Simulation summary

Within PBE0, a neutral O vacancy (4-fold site) in Zr3TiO8 [I-42m] (24-atom cell) is found to have a calculated widest gap near the Fermi level of 3.105 eV and a calculated gap between filled and empty levels of 2.447 eV.
Within PBE0@PBE, monoclinic ordered Ga$_{0.75}$Al$_{0.25}$As [Cm] is found to have a calculated widest gap near the Fermi level of 1.744 eV and a calculated gap between filled and empty levels of 1.744 eV. In experiments on Ga0.75Al0.25As (alloy, F-43m), the band gap is 1.81 eV (film, 300 K, direct, reflectivity).
A neutral vacancy on the scandium sublattice in rhombohedral ordered Sc$_{0.5}$Al$_{0.5}$N [R3m] (cell size N$_{atoms}$ = 28) was studied in HSEsol, where its calculated widest gap near the Fermi level equals 1.482 eV, its calculated gap between filled and empty levels equals 1.376 eV, its net spin moment of the cell equals 3 μB and its largest spin moment on one atom equals 0.562 μB.
A neutral vacancy on the cadmium sublattice in trigonal ordered Cd$_{0.5}$Mg$_{0.5}$Te [P3m1] (cell size N$_{atoms}$ = 36) was studied in PBE+D3(BJ), where its calculated widest gap near the Fermi level equals 1.449 eV and its calculated gap between filled and empty levels equals 0.000 eV.
A neutral N vacancy (site 1 of 2) in BN [P-6m2] (36-atom cell) was studied in rev-vdW-DF2, where its calculated widest gap near the Fermi level equals 2.406 eV and its calculated gap between filled and empty levels equals 0.000 eV. Experiment gives undoped BN (P-6m2) an optical gap of 6.04 eV (deep-UV cryogenic micro-photoluminescence of the exciton).
monoclinic HfSn$_3$O$_8$ (hafnium tin oxide) [P2/m] was studied in HSE06@PBE, where its calculated widest gap near the Fermi level equals 3.096 eV and its calculated gap between filled and empty levels equals 3.096 eV.
A neutral vacancy on the lead sublattice in matlockite (ClFPb) [P4/nmm] (cell size N$_{atoms}$ = 24) was studied in DFT-LDA, where its calculated widest gap near the Fermi level equals 3.069 eV. Experiment gives undoped ClFPb (P4/nmm) a band gap of 5.2 eV (single crystal, reflection spectroscopy).
Within PBE0@PBE, Zn6SSe4Te [P3m1] is found to have a calculated widest gap near the Fermi level of 2.013 eV and a calculated gap between filled and empty levels of 2.013 eV.
Within HSE06 hybrid DFT, a copper dopant on a zinc site in hexagonal Mg$_2$ZnO$_3$ (magnesium zinc oxide) [P$\bar{6}$m2] (1 out of 6) is found to have a calculated widest gap near the Fermi level of 3.334 eV, a calculated gap between filled and empty levels of 3.334 eV, a net spin moment of the cell of 1 μB and a largest spin moment on one atom of 0.726 μB.
Within DFT-LDA, a neutral vacancy on the antimony sublattice (site 3 of 3) in triclinic BiSb$_3$Te$_6$ [P1] (cell size N$_{atoms}$ = 30) is found to have a calculated widest gap near the Fermi level of 0.317 eV and a calculated gap between filled and empty levels of 0.000 eV. Measurements on undoped BiSb3Te6 (alloy, R-3m) find a band gap of 0.17 eV (FTIR absorption edge).
Neutral antisite carbon on the silicon sublattice (site 2 of 4) in trigonal ordered Sn$_{0.2}$Si$_{0.8}$C [P3m1] (cell size N$_{atoms}$ = 40) was studied in HSE06 hybrid DFT, where its calculated widest gap near the Fermi level equals 1.137 eV and its calculated gap between filled and empty levels equals 1.137 eV.
Within PBE+D3(BJ), trigonal Hf$_3$S$_4$Se$_2$ [P$\bar{3}$m1] is found to have a calculated widest gap near the Fermi level of 0.497 eV and a calculated gap between filled and empty levels of 0.497 eV.
Within r2SCAN meta-GGA, a neutral vacancy on the sulfur sublattice (next to 3 Mo) in hexagonal ordered W$_{0.5}$Mo$_{0.5}$S$_2$ [P$\bar{6}$m2] (cell size N$_{atoms}$ = 24) is found to have a calculated widest gap near the Fermi level of 0.278 eV and a calculated gap between filled and empty levels of 0.278 eV. In experiments on undoped W0.5Mo0.5S2 (alloy, P63/mmc), the band gap is 1.4 eV (photoluminescence at ambient conditions).
Within RPBE, neutral antisite bromine on the chlorine sublattice (site 1 of 3) in orthorhombic BrCl$_5$RbTl$_5$ [Pmmm] (cell size N$_{atoms}$ = 24) is found to have a calculated widest gap near the Fermi level of 2.795 eV and a calculated gap between filled and empty levels of 2.795 eV.
Within DFT (PBEsol), monoclinic Al$_2$In$_2$OS$_5$ [C2] is found to have a calculated widest gap near the Fermi level of 0.728 eV and a calculated gap between filled and empty levels of 0.728 eV.
monoclinic PtS$_3$Se$_3$Sn$_2$ [Cm] was studied in r2SCAN meta-GGA, where its calculated widest gap near the Fermi level equals 1.189 eV and its calculated gap between filled and empty levels equals 1.189 eV.
Mo2S3Te [P3m1] was studied in vdW-DF, where its calculated widest gap near the Fermi level equals 0.250 eV and its calculated gap between filled and empty levels equals 0.250 eV.
A neutral vacancy on the sulfur sublattice (site 1 of 6) in trigonal MgZn$_2$S$_3$ (magnesium zinc sulfide) [P3m1] (cell size N$_{atoms}$ = 36) was studied in HSE06@PBE, where its calculated widest gap near the Fermi level equals 2.567 eV and its calculated gap between filled and empty levels equals 2.567 eV.
Within DFT (PBE), a nitrogen dopant on an oxygen site (site 4 of 4) in orthorhombic BaSrTi$_2$O$_6$ (barium strontium titanium oxide) [Amm2] (doped with 8.33% nitrogen) is found to have a calculated widest gap near the Fermi level of 0.963 eV and a calculated gap between filled and empty levels of 0.192 eV. When Ba0.5Sr0.5TiO3 (alloy, Pm-3m) is measured, the optical gap is 3.05 eV (film, spin-coated at 5500 rpm on Si, annealed at 850 C, Tauc plot from reflectance).
An ultrathin sheet of ordered GeS$_{0.5}$Se$_{0.5}$ (at an in-plane biaxial strain of -1.2%) was studied in HSEsol, where its calculated widest gap near the Fermi level equals 1.579 eV and its calculated gap between filled and empty levels equals 1.579 eV.
trigonal Mg$_3$S$_2$Se [P3m1] was studied in DFT-LDA, where its calculated widest gap near the Fermi level equals 2.647 eV and its calculated gap between filled and empty levels equals 2.647 eV.
rock salt SrTe was studied in DFT-LDA, where its calculated widest gap near the Fermi level equals 2.037 eV and its calculated gap between filled and empty levels equals 2.037 eV. Measurements on it find a smallest direct gap of 3.6 eV (optical spectroscopy).
Within vdW-DF, CaBi2O4 [Imma] is found to have a calculated widest gap near the Fermi level of 1.760 eV and a calculated gap between filled and empty levels of 1.760 eV.
Within r2SCANh, orthorhombic ordered Sc$_{0.75}$In$_{0.25}$N [Cmmm] is found to have a calculated widest gap near the Fermi level of 1.791 eV and a calculated gap between filled and empty levels of 1.791 eV.
A tellurium dopant on a bromine site in orthorhombic ordered LiCl$_{0.75}$Br$_{0.25}$ [Cmmm] (1 out of 4) was studied in RPBE, where its calculated widest gap near the Fermi level equals 3.923 eV and its calculated gap between filled and empty levels equals 0.000 eV.
monoclinic ordered InSe$_{0.25}$S$_{0.75}$ [Pm] was studied in DFT (PBE) (remark: doubtful: the k-points may have missed a band edge, or a crossing of bands), where its calculated widest gap near the Fermi level equals 0.890 eV and its calculated gap between filled and empty levels equals 0.890 eV.
Within DFT (PBE), a neutral vacancy on the magnesium sublattice (site 3 of 3) in orthorhombic ordered Mg$_{0.75}$Cd$_{0.25}$F$_2$ [Pmmm] (cell size N$_{atoms}$ = 36) is found to have a calculated widest gap near the Fermi level of 4.978 eV and a calculated gap between filled and empty levels of 0.000 eV.
A neutral O vacancy (next to 6 Mg) in Mg3Zn2O5 [R-3m] (40-atom cell) was studied in PBE0 (remark: doubtful), where its calculated widest gap near the Fermi level equals 1.989 eV.
Within HSE06@PBE, Pb4S2SeTe [P2/m] is found to have a calculated widest gap near the Fermi level of 0.633 eV and a calculated gap between filled and empty levels of 0.633 eV.
Within WC, WS3 [P4/ncc] is found to have a calculated widest gap near the Fermi level of 1.035 eV and a calculated gap between filled and empty levels of 1.035 eV.
Ba2ZrSnO6 [P4/mmm] was studied in B3LYP, where its calculated widest gap near the Fermi level equals 4.838 eV and its calculated gap between filled and empty levels equals 4.838 eV. Measurements on BaZr0.5Sn0.5O3 (alloy, Pm-3m) find a band gap of 4.2 eV (UV-vis diffuse reflectance at room temperature).
pyrite-type Se$_2$Zn was studied in DFT (PBEsol), where its calculated widest gap near the Fermi level equals 0.683 eV and its calculated gap between filled and empty levels equals 0.683 eV.